{"compound": "BaC4O4", "space_group": "I4/mcm, tetragonal", "method": "hybrid DFT (HSE06)", "computed least direct gap [eV]": 4.26, "computed band gap with spin-orbit coupling [eV]": 4.15}
{"compound": "BaCu2O2", "space_group": "I41/amd, tetragonal", "method": "PBE0", "computed least direct gap [eV]": 3.32, "computed band gap with spin-orbit coupling [eV]": 3.28, "density [g/cm³]": 5.92, "energy above competing phases [meV/atom]": -50}
{"compound": "KPt2Se3", "space_group": "R-3m, rhombohedral", "method": "hybrid DFT (HSE06)", "computed least direct gap [eV]": 1.62}
{"compound": "Ag2Mo3Te3O16", "space_group": "C2, monoclinic", "experiment": "band gap 2.85 eV", "method": "hybrid DFT (HSE06)", "computed least direct gap [eV]": 3.40}
{"compound": "Ba2Zr7O16", "space_group": "R-3, rhombohedral", "method": "hybrid DFT (HSE06)", "computed least direct gap [eV]": 5.68, "computed band gap with spin-orbit coupling [eV]": 5.45}
{"compound": "La2TiO5", "space_group": "Pnma, orthorhombic", "experiment": "density 5500 kg/m³", "method": "hybrid DFT (HSE06)", "computed least direct gap [eV]": 5.33, "density [g/cm³]": 5.47, "energy above competing phases [meV/atom]": -38}
{"compound": "Ag2BeGeSe4", "space_group": "I-4, tetragonal", "method": "r²SCANh", "computed least direct gap [eV]": 1.77, "computed band gap with spin-orbit coupling [eV]": 1.72, "density [g/cm³]": 5.55, "energy above competing phases [meV/atom]": 4}
{"compound": "ScInS3", "space_group": "Fddd, orthorhombic", "method": "DFT (r2SCAN)", "computed least direct gap [eV]": 2.03}
{"compound": "MgSb2O4", "space_group": "P42/mbc, tetragonal", "method": "hybrid DFT (HSE06)", "computed least direct gap [eV]": 3.42, "computed band gap with spin-orbit coupling [eV]": 3.40}
{"compound": "Ga2GeSe", "space_group": "I-42d, tetragonal", "method": "HSEsol", "computed least direct gap [eV]": 1.23, "density [g/cm³]": 5.20, "energy above competing phases [meV/atom]": 1}
{"compound": "NiSn(BO3)2", "space_group": "R-3", "method": "hybrid DFT (HSE06)", "computed least direct gap [eV]": 5.29}
{"compound": "Mg2VN3", "space_group": "Cmc21, orthorhombic", "method": "hybrid DFT (HSE06)", "computed least direct gap [eV]": 3.53, "density [g/cm³]": 3.29, "energy above competing phases [meV/atom]": -79}
{"compound": "anticotunnite Cs2Se", "method": "hybrid DFT (HSE06)", "computed least direct gap [eV]": 2.95, "computed band gap with spin-orbit coupling [eV]": 2.89}
{"compound": "Aurivillius-phase SrBi2Ta2O9", "space_group": "Cmc21, orthorhombic", "experiment": "band gap 3.94 eV (photoconductivity)", "method": "hybrid DFT (HSE06)", "computed least direct gap [eV]": 3.79}
{"compound": "AlSbCl8", "space_group": "Cmcm, orthorhombic", "method": "hybrid DFT (HSE06)", "computed least direct gap [eV]": 2.52, "computed band gap with spin-orbit coupling [eV]": 2.52}
{"compound": "Sb4Se3S3", "space_group": "P21/m", "experiment": "Sb4Se3S3 (alloy, Pnma): band gap 1.33 eV (nanostructure, optical absorption)", "method": "hybrid DFT (HSE06)", "computed least direct gap [eV]": 1.64}